Simulation summary

Formula, Space group, Case, Theory, Theoretical energy gap [eV], expt.
Ba2ZrSnO6, Fm-3m, at 1.5 GPa, r²SCAN, 4.90, "BaZr0.5Sn0.5O3 (alloy, Pm-3m) at ambient pressure: band gap = 4.2 eV (UV-vis diffuse reflectance at room temperature)"